HSE06 hybrid DFT predicts that FeAs₂P₂ (C222₁) has a calculated direct gap E_g^dir of 1.71 eV. DFT (PBEsol) predicts that Hf2S (P-3m1) has a square-wire resistivity ρ (w = 8 nm, T = 300 K) of 34.2 μΩ-cm. HSE06, on the structure from r²SCAN, of the electrons alone, at long wavelengths gives CaBiHg₂F₇ (P1) a n_HSE06 of 1.710 and an optical birefringence from the HSE06 hybrid functional of 0.249. Experiment gives BiAsO4 (I41/a) a density of 7.64 g/cm³ (tetrarooseveltite, scheelite type, from X-ray cell). r²SCAN+D4 gives tetrarooseveltite (bismuth arsenate) a mass per unit volume of 7.67 g/cm³ and a ΔE vs. competing phases of -144 meV/atom. In experiments on TlBSe3 (Cc), the volume is 24.00 Å³/atom (diffraction). r²SCAN+rVV10 predicts that TlBSe₃ (Cc) has a volume of 24.0 Å³/atom. Experiment gives LiI (Fm-3m) a band gap of 6.1 eV (NaCl structure). HSE06 hybrid DFT gives NaCl-type lithium iodide a calculated energy gap of 5.31 eV. optB86b-vdW predicts that YInS₂ (R3̄m) has an E_form of -1.52 eV per atom. G0W0 with spin-orbit coupling gives BaCdP₂O₇ (barium cadmium pyrophosphate) (P1̄) a calculated energy gap of 6.97 eV. When Tl4PbI6 (Pbam) is measured, the optical gap is 2.35 eV (at room temperature, from the optical absorption edge, on a crystal). r²SCAN+rVV10 predicts that Tl4PbI6 (P4/mnc) has a calculated energy gap of 1.91 eV. vdW-DF-cx gives PbCdI₄ (P2/m) an E_form of -0.57 eV per atom. r2SCAN meta-GGA predicts that AgTl (Pm3̄m) has a total magnetic moment per atom of 0.00 μB per atom. HSE06 hybrid DFT gives AgScSe₂ (R3̄m) a volume of 22.1 Å³/atom.